formula, space group, system, functional, remark, result, expt.
tetragonal Pb6ZnSe7, I4/mmm, -, HSE, -, theoretical Eg^dir 1.116 eV, -
rhombohedral HfZrTiS6, R3, -, optB86b-vdW, doubtful: it includes the strain energy of another functional's geometry, E_form -1.64 eV per atom, -
tetragonal Ag2CdSnTe4, I-42m, -, PET-OMAD-S+D3(BJ) (machine-learned potential), -, lowest zone-centre optic mode frequency (negative when imaginary) 25.43 1/cm, -
full-Heusler Ba2AuSb, -, biaxially strained by +4.5% in the (001) plane, r²SCAN, -, mass density 6.512 g/cm^3; nearest-neighbor distance averaged over all atoms 3.666 Å; minimum first-shell distance around Ba 3.666 Å; maximum first-shell Ba–neighbour separation r_max 3.666 Å; εzz (z normal to the (001) plane) -1.844 %, -
orthorhombic ordered Mg0.2Cd0.4Zn0.4S, Imm2, biaxially strained by -1% in the (001) plane, GGA-PBEsol, -, lowest zone-centre optic mode frequency (negative when imaginary) 41.62 1/cm, -
wurtzite GaN, -, -, DD-r²SCANH, -, theoretical Eg^dir 3.689 eV, band gap 3.42 eV (direct)
rhombohedral Cs2RbMg3H9, R-3m, -, HSEsol, -, mean atomic volume 15.6 Å^3/atom, -
tetragonal ordered Mg0.25Zn0.75S, P-4m2, -, r²SCAN+D3(BJ), doubtful: it includes the strain energy of another functional's geometry, E_form -1.19 eV per atom, -
hexagonal HfSiC2, P63mc, -, WC, -, E_form -0.07 eV per atom, -
cubic Sc4NiPt3Sb4, P-43m, -, LDA, -, me* 0.88 m₀, -
BaGa, R-3m, -, GGA-PBEsol, -, lowest zone-centre optic mode frequency (negative when imaginary) 29.78 1/cm, -
cubic MgNi2Sb, Fm-3m, -, GGA-PBEsol, -, lowest zone-centre optic mode frequency (negative when imaginary) 107.1 1/cm, -
tetragonal YLuV2Se8, I-4, -, SevenNet-l3i5 (machine-learned potential), doubtful: the cell and its end members may not have kept one structure, mixing energy relative to YVSe4 and LuVSe4 in the I41/a structure 0.566 meV atom⁻¹, -
monoclinic MgGeO3, P21/m, -, rev-vdW-DF2, -, theoretical band gap Eg 3.00 eV, "MgGeO3 (Pbca): optical gap 5.68 eV (polycrystal, 295 K, diffuse reflectance)"
MgCN2, R-3m, -, sX-LDA, -, theoretical Eg^dir 5.167 eV, -
LiHg2AlSe4, I-4, -, OFR2, -, E_form -0.68 eV per atom, -
YAgAu2, P4/mmm, -, HSE, -, compression modulus 89 GPa, -
tetragonal AlB4N5, I-4m2, -2% strain applied along the [110] axis, GFN1-xTB (tight binding), -, mean atomic volume 6.8 Å^3/atom, -
Al3BP3As, Pmm2, +1% biaxial strain in the (001) plane, PET-OMat-S (machine-learned potential), -, mean atomic volume 19.1 Å^3/atom, -
hexagonal CuF3, P6322, "ε_biax = -3% in the (10-10) plane, all other strains zero", BLYP+D3(BJ), -, lowest zone-centre optic mode frequency (negative when imaginary) 154.7 1/cm, -
rhombohedral SnGeO3, R3, -, r²SCAN, -, hole conductivity effective mass (directional harmonic mean) 0.699 m₀, -
orthorhombic VW2C2, Immm, -, PBEsol+DMFT, -, largest local d moment surviving at long times in the paramagnet 0.129 μB; max. d-shell μ_inst 1.758 μB; quasiparticle mass renormalisation 1.093, -
rhombohedral Na2SrPbI6, R3, -, GGA-PBEsol, -, Debye temperature from elastic wave velocities 102.8 K, -
orthorhombic ordered SrAgP0.5Sb0.5, Amm2, -, r²SCAN, -, cell length a 8.482 Å; cell length b 4.615 Å; unit-cell parameter c 7.991 Å; mass density 5.772 g/cm^3; nearest-neighbor distance averaged over all atoms 2.889 Å; average nearest-neighbor distance around Ag (CN = 3) 2.664 Å, -
Ag2HgGeS2Te2, Fmm2, -, r²SCAN, -, E_form -0.19 eV per atom, -
monoclinic P2Te5, C2/m, lattice fixed to that of As2Te5, r²SCAN+D3(BJ), -, lowest zone-centre optic mode frequency (negative when imaginary) 40.62 1/cm, -
L10 MnPd, P4/mmm, +1% strain applied along the [001] axis, r²SCAN+SOC, -, total magnetic moment per atom 0.00 μB per atom, -
CaTiF6, Fm-3m, -, SevenNet-l3i5+D3(BJ) (machine-learned potential), -, E_form -3.68 eV per atom, -
Zn5S2Te3, Imm2, -, PET-OMat-S+D3(BJ) (machine-learned potential), -, mean atomic volume 24.4 Å^3/atom, -
triclinic NaAg2BiBr3Cl3, P1, -, GGA-PBEsol, doubtful, hole conductivity effective mass (directional harmonic mean) 1.524 m₀, -
alpha-SnS, -, biaxially strained by -1.2% in the (010) plane, GGA-PBEsol, doubtful: it relaxed to a cell whose proportions differ from the given one's by over 8%; without LO-TO splitting, highest-frequency Γ mode without LO–TO splitting 279 1/cm, -
MgCdSn2As4, I-4, -, PET-OMat-S (machine-learned potential), -, mean atomic volume 29.1 Å^3/atom, -